cubic Cs₂LiIrC₆N₆ (space group Fm3̄m), (001) biaxial strain, ε = +2.4%; DFT-LDA (remark: doubtful); hole mass (harmonic mean over directions) 1.886 m_e
rhombohedral ZnSnO₃ (space group R32); RPBE; hole mass (harmonic mean over directions) 1.722 m_e
monoclinic Cd₃Ga₂SnO₈ (space group Cm), (100) biaxial strain, ε = +1%; DFT (PBE) (remark: doubtful); hole mass (harmonic mean over directions) 1.458 m_e
monoclinic ordered Sn₀.₈₇₅Ge₀.₁₂₅O (space group Cm); rev-vdW-DF2; hole mass (harmonic mean over directions) 1.040 m_e
TiSiO4 (space group P2); r2SCAN meta-GGA (remark: doubtful); hole mass (harmonic mean over directions) 2.295 m_e
rhombohedral CrF₃ (space group R3̄c); DFT (PBE); hole mass (harmonic mean over directions) 3.433 m_e; largest spin moment on one atom 2.828 μB [expt.: ordered moment 3 μB (for Cr, 4.2 K)]
cubic CdGa₂S₄ (space group Fd3̄m); mBJ; hole mass (harmonic mean over directions) 0.834 m_e [expt.: CdGa2S4 (I-4): hole mass 0.59 m_e (single crystal, 10 K, analysis of measured exciton spectra)]
Zn3MoN4 (space group Pmc21); r2SCAN meta-GGA; hole mass (harmonic mean over directions) 1.557 m_e; energy relative to the Pmn21 order 146.6 meV/atom
cubic CsI (space group Fm3̄m), (001) biaxial strain, ε = -1.5%; PBE+D3(BJ)+SOC; hole mass (harmonic mean over directions) 1.004 m_e; energy relative to the unstrained cell 2.497 meV/atom; mean in-plane stress, positive in tension -0.488 GPa
monoclinic ordered Hf₀.₇₅Zr₀.₂₅O₂ (space group C2/m), (001) biaxial strain, ε = -3%; DFT (PBE); hole mass (harmonic mean over directions) 3.571 m_e; energy relative to the unstrained cell 21.97 meV/atom; mean in-plane stress, positive in tension -9.341 GPa
orthorhombic TiSi₃O₈ (space group Cmmm), (100) biaxial strain, ε = -2.4%; DFT (PBEsol); hole mass (harmonic mean over directions) 1.465 m_e; energy relative to the unstrained cell 22.76 meV/atom; mean in-plane stress, positive in tension -18.27 GPa
trigonal InAl₂P₃ (space group P3m1); LDA (VWN); hole mass (harmonic mean over directions) 0.287 m_e
rhombohedral NiHfO₃ (space group R3̄), keeping the NiTiO₃ lattice; DFT (PBE); hole mass (harmonic mean over directions) 1.837 m_e; largest spin moment on one atom 1.548 μB
trigonal ordered ZnSe₀.₂₅Te₀.₇₅ (space group P3m1); WC; hole mass (harmonic mean over directions) 0.180 m_e
hexagonal BN, uniaxial strain ∥ [112̄0]: -3%; GFN1-xTB (tight binding) (remark: doubtful); hole mass (harmonic mean over directions) 1.230 m_e
orthorhombic ScPb₂NbO₆ (space group Pmm2), uniaxial ε_[010] = +1.6%, ε_⊥ = 0; DFT (PBEsol) (remark: doubtful); hole mass (harmonic mean over directions) 0.535 m_e